formula  symmetry  case  method  remark  result  measured
Co3PtN  Pm-3m, No. 221  -  HSE06  -  formation energy -0.14 eV per atom  -
Cd2GeSe4  I-42m, No. 121  biaxial ε∥ = +2.4%, (001) plane  PBEsol  without LO-TO splitting  highest zone-center phonon frequency 278 cm⁻¹  -
rutile-type WO2  -  -  TM  -  density of states within about 0.4 eV of the Fermi level 0.278 states/eV per atom  -
NbRhCo4  F-43m, No. 216  -  LDA (VWN)  -  net magnetic moment 0.92 μB per atom  -
Ta4Cr  R-3m, No. 166  -  HSE03  -  lowest optical phonon at the zone centre (negative if imaginary) 124.2 cm⁻¹  -
SrNiCuGa  R3m, No. 160  -  PBEsol  -  volume 19.5 Å³ per atom  -
Ta4NbV2  Cmmm, No. 65  -  HSE06  -  formation energy -0.03 eV per atom  -
Ge6S2Se3Te  C2/m, No. 12  -  PBEsol  -  mean distance from the Ge site to its 6 nearest neighbours 2.793 Å  -
Ga2AlN3  C2221  -  DD-RSH-CAM  -  computed smallest direct gap 4.456 eV  Ga2AlN3 (alloy, P63mc): band gap 4.09 eV (film, photoluminescence peak)
VFe3Se4  P-43m, No. 215  -  r2SCAN  doubtful  Poisson's ratio (Hill average) 0.280; longitudinal speed of sound in a polycrystal 3.348 km/s; transverse speed of sound in a polycrystal 1.851 km/s; elastic Debye temperature 218.3 K  -
Zn5S4Se  I-4  -  PET-OMAD-S (machine-learned potential)  -  shear modulus (Hill average) 32.19 GPa; Young's modulus (Hill average) 84.16 GPa; elastic constant C11 108.1 GPa; elastic constant C12 50.63 GPa; elastic constant C13 59.83 GPa; elastic constant C33 98.65 GPa  -
Cs2RbRhCl6  Fm-3m, No. 225  -  WC  -  computed smallest direct gap 1.718 eV  -
ScAsO4  P2_1/c, No. 14  -  r2SCAN+rVV10  -  computed band gap 2.57 eV  -
Mg6SnO8  Fm-3m, No. 225  -  r2SCAN  -  volume 10.4 Å³ per atom  -
zinc-blende MgTe  -  under uniaxial strain of -2% in the [110] direction  HSE06  -  computed band gap 3.19 eV  unstrained MgTe (zincblende, F-43m): band gap 3.4 eV (direct, low temperature)
B6P5N  P-62m, No. 189  -  RPA@r2SCAN  -  formation energy -0.09 eV per atom  -
LaYSe4  C2/m, No. 12  -  PET-OMAD-S+D3(BJ) (machine-learned potential)  -  elastic Debye temperature 203.8 K  -
fluorite CdF2  Fm-3m, No. 225  -  rev-vdW-DF2  -  density 6.210 g/cm³; mean distance to the nearest neighbour 2.355 Å; lattice constant a 5.439 Å; mean distance from the Cd site to its 6 nearest neighbours 2.355 Å  density 6.33 g/cm³ (298 K), a = 5.4 Å (fluorite, 298 K)
Ba2Al3Si  P-6m2, No. 187  -  PBEsol  without LO-TO splitting  highest zone-center phonon frequency 363 cm⁻¹  -
Zn3Cd2HgTe6  P3m1, No. 156  -  PBEsol  -  volume 31.0 Å³ per atom  -
chalcopyrite MgSiN2  I-42d, No. 122  at 10 gigapascals  PET-MAD-S 1.6+D3(BJ) (machine-learned potential)  -  volume 9.9 Å³ per atom  -
MgGa2TiO6  R3, No. 146  -  PBEsol  without LO-TO splitting  highest zone-center phonon frequency 684 cm⁻¹  -
LiAgGa2S4  I-4  on the lattice of LiAgGa2Se4  SG4  -  mean electronic relative permittivity 5.875; long-wavelength refractive index (mean over directions) 2.424  -
BaCaIr2Ge6  Amm2, No. 38  at 12 gigapascals  SG4  -  density of states within about 0.2 eV of the Fermi level 0.340 states/eV per atom  -